According to r²SCAN, KHf2(AsO4)3 (R-3c) has a hole self-trapping energy of 0.805 eV and a STH level depth of 2.45 eV.
At the r2SCAN+rVV10 level, Rb2Cu2ZrS4 (P4_2/mcm) shows a B0 of 37 GPa.
At the HSE level, Cu2HgSnTeSe3 (Cm) shows a calculated minimum direct band gap of 0.29 eV and a calculated band gap including spin-orbit coupling of 0.19 eV.
At the r²SCAN level, Zn3Mn9O16 (P-4m2) shows an OH* binding free energy ΔG_OH of 0.82 eV, an OER overpotential of 0.40 V, a ΔG_O* − ΔG_OH* of 1.63 eV and an abs(ΔG_O* − ΔG_OH* − 1.6 eV) of 0.03 eV.
At the GGA-PBEsol level, LaNi2P2 (I4/mmm) shows a formation energy of -1.08 eV per atom.
At the r²SCAN level, Ba2MoO4(0 0 1) (I4/mmm) (remark: on (001), next to Ba and O) shows an Ea(H2* dissociation, r2SCAN) of 0.17 eV, an Ea(H2(g) dissociative adsorption, r2SCAN) of 0.068 eV, a DFT-r2SCAN energy of side-by-side H2 dissociation products of -0.02 eV and an ETS(H2 dissociation, r²SCAN) of 0.07 eV.
At the r2SCAN+rVV10 level, Rb2Sn2(NH3) (P2_1/c) shows a theoretical density of 3.66 g/cm3, an energy above the convex hull of competing phases of -11 meV atom⁻¹ and an atomisation energy per atom of 2.94 eV per atom.
At the r²SCAN level, Gd2TeO6 (P2_12_12_1) shows an atomic volume of 13.7 Å3/atom. In the lab, it shows a volume of 13.61 Å³/atom (diffraction).
According to the study of a defect (r2SCAN, against HSE06's band edges), chlorine at an interstitial site in MgTa2N4 (Cmcm) has an E_form (mid-gap Fermi level, growth conditions favoring the defect) of 6.45 eV and a midgap interstitial formation energy E_form relative to the elemental phase of 4.13 eV.
According to GGA-PBEsol, cobalt arsenide (Pnma) has a magnetization M of 0.00 μ_B/atom.
According to HSE06 with spin-orbit coupling, CdAlSbTe (R3m) has a calculated Eg of 1.52 eV.
According to r²SCAN, boron at an interstitial site in TaV3C (Pnma) has a relaxation volume Ω_rel of an interstitial boron atom of 8.3 Å^3 and a change in total magnetization of the cell upon insertion of one B atom of 0.00 μ_B.